DFT results

At the DFT (PBEsol) level, ordered AlP0.5As0.5 (No. 160) (+2.25% (0001) biaxial strain) shows a theoretical energy band gap of 1.25 eV. According to HSE06 hybrid DFT, HfO4Sn (No. 65) has a volume of 12.2 Å^3/atom. According to MACE-MPA-0 (machine-learned potential), AsLi2Rb (No. 166) has a volume of 26.7 Å^3/atom. At the AM05 level, ZrAlC (P4/nmm) shows a theoretical energy band gap of 0.00 eV. At the DFT (PBEsol) level, Cd2PbZnSTe3 (Amm2) shows an E_f of -0.29 eV atom⁻¹. At the DFT (PBEsol) level, PbYAgS2Se (Cmcm) shows a volume of 23.0 Å^3/atom. According to HSE06 hybrid DFT, Ba2Mg2As2O (I4/mmm) has a theoretical smallest valence-to-conduction band gap at the same k-point of 1.022 eV, a hole eff. mass (directional harmonic avg.) of 0.468 m_0, an arithmetic mean of the Voigt and Reuss shear moduli of 32.64 GPa, a modulus of elasticity (Hill average) of 78.40 GPa, an elastic stiffness c11 of 98.08 GPa and an elastic stiffness c12 of 44.67 GPa. According to HSE06 hybrid DFT, zinc-blende CdTe has a theoretical energy band gap of 1.53 eV. Experimentally, it has a band gap of 1.45 eV (cubic). According to DFT-LDA, Ag3Ga (No. 221) (+1.6% (111) biaxial strain) has a volume of 16.1 Å^3/atom. At the DFT (PBEsol) level, SrTe (No. 194) (pressurized to 4.5 GPa) shows a theoretical energy band gap of 1.41 eV. When SrTe (Fm-3m) at ambient pressure is measured, the smallest direct gap is 3.6 eV (optical spectroscopy). According to r2SCAN meta-GGA, AlBeCuSe3 (No. 8) has an E_f of -0.79 eV atom⁻¹. At the DFT-LDA level, Sr2Ta2O7 (C2/m) shows an electron effective mass of 1.91 m_0.